{"formula": "cubic perovskite strontium hafnium oxide", "xc": "GGA-PBEsol", "E_f [eV per atom]": -3.4, "expt.": "SrHfO3 (Pnma): formation enthalpy -426.26 kcal/mol, or -3.6969 eV/atom (298 K)"}
{"formula": "Na2CO3", "sg": "C2/m", "case": "+1.5% biaxial strain in the (001) plane, other dimensions held", "xc": "GGA-PBE", "remark": "doubtful", "hole eff. mass (directional harmonic avg.) [mₑ]": 3.320}
{"formula": "MoRe₂O₉", "sg": "No. 123", "case": "biaxial ε∥ = +2.4%, (001) plane", "xc": "PET-MAD-S 1.6 (machine-learned potential)", "volume [Å^3/atom]": 14}
{"formula": "ordered Mg₀.₇₅Zn₀.₂₅O", "sg": "No. 221", "xc": "GGA-PBE", "volume [Å^3/atom]": 10}
{"formula": "Ga₄ZnNi", "sg": "No. 12", "case": "biaxial ε∥ = -1.5%, (001) plane", "xc": "GGA-PBEsol", "volume [Å^3/atom]": 16}
{"formula": "NiCuIn2", "sg": "C2/m", "xc": "DFT-LDA", "DOS within ~0.4 eV of EF [states/eV per atom]": 0.369}
{"formula": "TiZrHfPb₃O₉", "sg": "No. 156", "xc": "revPBE", "remark": "doubtful", "me* [mₑ]": 0.44}
{"formula": "Al₂NiCo", "sg": "No. 25", "case": "uniaxially strained by +1% along [001], zero transverse strain", "xc": "SCAN", "theoretical energy gap [eV]": 0.0}
{"formula": "ordered SnS₁.₇₅Se₀.₂₅", "sg": "No. 6", "case": "+3% uniaxial deformation along [100]", "xc": "PBE+D3(BJ)", "volume [Å^3/atom]": 23}
{"formula": "antiperovskite Sr₃NBi", "xc": "GGA-PBEsol", "bulk modulus B [GPa]": 48}
{"formula": "elpasolite caesium silver indium chloride", "case": "+1% uniaxial deformation along [111]", "xc": "GGA-PBEsol", "me* [mₑ]": 0.26}
{"formula": "rocksalt titanium(IV) carbide", "xc": "PET-MAD-S 1.6 (machine-learned potential)", "Voigt–Reuss–Hill shear modulus [GPa]": 177.7, "Hill Young's modulus EH [GPa]": 430.1, "stiffness matrix element C11 [GPa]": 500.7, "stiffness matrix element C12 [GPa]": 120.8, "stiffness matrix element C44 [GPa]": 170.0, "isotropic Poisson ratio (VRH)": 0.210, "expt.": "shear modulus 193.1 GPa, Young's modulus 462 GPa (298 K), C11 500 GPa, C12 110 GPa (single crystal), C44 175 GPa (cubic, single crystal, 298 K), Poisson's ratio 0.17 (sound velocity)"}